* tetragonal WFePt2 [P4/mmm, No. 123]: GGA-PBEsol a-axis length 2.718 Å, length of lattice vector c 7.737 Å
* monoclinic Zr3Ti2N5 [C2/m, No. 12], W substitutional on Zr (WZr) (site 1 of 2), 1 out of 15: r2SCAN meta-GGA a-axis length 5.452 Å, lattice constant b 15.71 Å, length of lattice vector c 3.138 Å, average nearest-neighbor distance at the 6-coordinate dopant site 2.228 Å, volumetric strain based on volume per atom -0.801 %
* HfTiS3Se [P-1], V substituting for Hf (site 1 of 2), 1 in 4: r²SCAN+D3(BJ) a-axis length 3.515 Å, lattice constant b 6.085 Å, length of lattice vector c 12.23 Å, average nearest-neighbor distance at the 6-coordinate dopant site 2.421 Å, volumetric strain based on volume per atom -3.014 %
* monoclinic Sn3Ge3Si2 [Pm, No. 6]: r2SCAN meta-GGA a-axis length 7.302 Å, lattice constant b 4.208 Å, length of lattice vector c 7.305 Å
* Sn3O4 [P21/c]: r²SCAN+rVV10 a-axis length 8.144 Å, lattice constant b 4.844 Å, length of lattice vector c 5.751 Å
* trigonal NiRe2O8 [P-3m1, No. 164]: r²SCAN+rVV10 a-axis length 5.643 Å; vs experimental value: a = 5.669, c = 6.144 Å (trigonal)
* hexagonal CsGdS2 [P63/mmc, No. 194]: GGA-PBEsol a-axis length 4.079 Å, length of lattice vector c 15.82 Å; vs experimental value: a = 4.111 Å
* trigonal SnPtS4 [P3m1, No. 156]: rev-vdW-DF2 a-axis length 3.621 Å, length of lattice vector c 11.14 Å
* rhombohedral Ga7AlAsSb7 [R3m, No. 160]: r2SCAN meta-GGA a-axis length 4.305 Å, length of lattice vector c 84.26 Å
* Ta2Co3Sn, film, in (10-10) orientation,, ~13 Å thick, indexed on the ordered crystal's axes: GGA-PBEsol a-axis length 4.967 Å, lattice constant b 7.760 Å, mean nearest-neighbour distance 2.438 Å, thickness between the outermost atoms 11.67 Å
* ScAuZnAl, film, in (110) orientation,, thickness: approx. 9 Å: GGA-PBEsol a-axis length 4.542 Å, lattice constant b 6.423 Å, mean nearest-neighbour distance 2.696 Å, thickness between the outermost atoms 7.768 Å
* trigonal La3AuGa3Ge2 [P31m, No. 157], Zn substitutional on Au (ZnAu), 1 out of 6: r2SCAN meta-GGA a-axis length 7.423 Å, length of lattice vector c 4.388 Å, average nearest-neighbor distance at the 9-coordinate dopant site 2.830 Å, volumetric strain based on volume per atom -0.128 %
* orthorhombic InGaAl2N4 [Amm2, No. 38], O substitutional on N (ON) (next to 2 Al and 2 Ga), 1 out of 32: r2SCAN meta-GGA a-axis length 3.227 Å, lattice constant b 6.466 Å, length of lattice vector c 9.155 Å, average nearest-neighbor distance at the 4-coordinate dopant site 2.078 Å, volumetric strain based on volume per atom 0.672 %
* WNiSi, film, in (001) orientation,, ~10 Å thick, indexed on the ordered crystal's axes: GGA-PBEsol a-axis length 3.603 Å, lattice constant b 5.991 Å, mean nearest-neighbour distance 2.346 Å, thickness between the outermost atoms 9.223 Å
* triclinic SrLaGa2 [P-1, No. 2], Cd substitutional on Ga (CdGa) (8-fold site), 1 out of 16: r2SCAN meta-GGA a-axis length 4.409 Å, lattice constant b 6.364 Å, length of lattice vector c 9.086 Å, average nearest-neighbor distance at the 2-coordinate dopant site 2.855 Å, volumetric strain based on volume per atom 0.800 %
* cubic CaCu4In [F-43m, No. 216]: r2SCAN meta-GGA a-axis length 7.187 Å
* rhombohedral Co3Pt3Cu [R3m, No. 160], Fe substitutional on Co (FeCo) (site 1 of 3), dopant: Fe, 8.33%: r2SCAN meta-GGA a-axis length 2.665 Å, length of lattice vector c 45.56 Å, average nearest-neighbor distance at the 12-coordinate dopant site 2.631 Å, volumetric strain based on volume per atom 0.207 %
* tetragonal Sr4BiTe2Br [I4/mmm, No. 139], S substitutional on Br (SBr), 1 out of 4: r2SCAN meta-GGA a-axis length 6.663 Å, length of lattice vector c 13.35 Å, average nearest-neighbor distance at the 6-coordinate dopant site 3.142 Å, volumetric strain based on volume per atom -1.364 %
* cubic ZrFeZn4 [F-43m, No. 216], Ni substitutional on Fe (NiFe), 1 out of 4: r2SCAN meta-GGA a-axis length 7.003 Å, average nearest-neighbor distance at the 16-coordinate dopant site 2.941 Å, volumetric strain based on volume per atom 0.944 %
* rhombohedral Sc3Cu7Zn2 [R-3m, No. 166], Ag substitutional on Cu (AgCu) (7-fold site), dopant: Ag, 14.3%: r2SCAN meta-GGA a-axis length 5.137 Å, length of lattice vector c 24.36 Å, average nearest-neighbor distance at the 7-coordinate dopant site 2.588 Å, volumetric strain based on volume per atom 4.145 %
* B2 RhAl, Sb substitutional on Al (SbAl), 1 out of 16: r2SCAN meta-GGA a-axis length 2.999 Å, average nearest-neighbor distance at the 8-coordinate dopant site 2.624 Å, volumetric strain based on volume per atom 2.124 %
* tetragonal Cs2ReFBr5 [I4mm, No. 107]: r2SCAN meta-GGA (remark: not the ground state) a-axis length 7.590 Å, length of lattice vector c 10.77 Å
* WMoCrC3 [P3m1]: r2SCAN meta-GGA a-axis length 2.860 Å, length of lattice vector c 8.231 Å
* monoclinic HfZrSSe3 [P2/m, No. 10], P substitutional on Se (PSe) (site 2 of 3), 1 out of 12: r²SCAN+D3(BJ) a-axis length 6.460 Å, lattice constant b 3.730 Å, length of lattice vector c 12.09 Å, average nearest-neighbor distance at the 3-coordinate dopant site 2.546 Å, volumetric strain based on volume per atom -1.885 %
* trigonal TiSnS4 [P-3m1, No. 164]: r²SCAN+D3(BJ) a-axis length 3.544 Å, length of lattice vector c 23.32 Å
* thortveitite-type Y2Si2O7: r2SCAN meta-GGA a-axis length 6.884 Å, lattice constant b 8.991 Å, length of lattice vector c 4.733 Å; vs experimental value: a = 6.9, b = 8.98, c = 4.72 Å (on the paper's own axes)
* monoclinic Y3Cu4Si4 [C2/m, No. 12], Ca substitutional on Y (CaY) (12-fold site), 1 out of 9: GGA-PBEsol a-axis length 7.667 Å, lattice constant b 13.54 Å, length of lattice vector c 4.099 Å, average nearest-neighbor distance at the 12-coordinate dopant site 2.948 Å, volumetric strain based on volume per atom 0.234 %
* tetragonal Sc3VRu4 [P4/mmm, No. 123], Hf substitutional on Sc (Hf_Sc) (14-fold site), 1 out of 12: r2SCAN meta-GGA a-axis length 3.126 Å, length of lattice vector c 12.72 Å, average nearest-neighbor distance at the 14-coordinate dopant site 2.922 Å, volumetric strain based on volume per atom 0.320 %
* cubic Pt7Cu [Fm-3m, No. 225], Au substitutional on Pt (AuPt) (next to 12 Pt), 1 out of 28: r2SCAN meta-GGA a-axis length 7.818 Å, average nearest-neighbor distance at the 12-coordinate dopant site 2.782 Å, volumetric strain based on volume per atom 0.484 %
* rhombohedral La2BiS [R-3m, No. 166], Ba substitutional on La (BaLa), 1 out of 14: r2SCAN meta-GGA a-axis length 4.471 Å, length of lattice vector c 21.81 Å, average nearest-neighbor distance at the 6-coordinate dopant site 3.270 Å, volumetric strain based on volume per atom 1.679 %
* orthorhombic CaMgZnGe2 [F222, No. 22]: GGA-PBEsol a-axis length 5.980 Å, lattice constant b 6.007 Å, length of lattice vector c 11.25 Å, density 4.520 g/cm^3, mean nearest-neighbour distance 2.699 Å, mean separation ⟨d⟩ between calcium and its 16 closest neighbors 3.384 Å
* hexagonal Ti6CoSb2 [P-62m, No. 189]: r2SCAN meta-GGA a-axis length 7.279 Å, length of lattice vector c 3.392 Å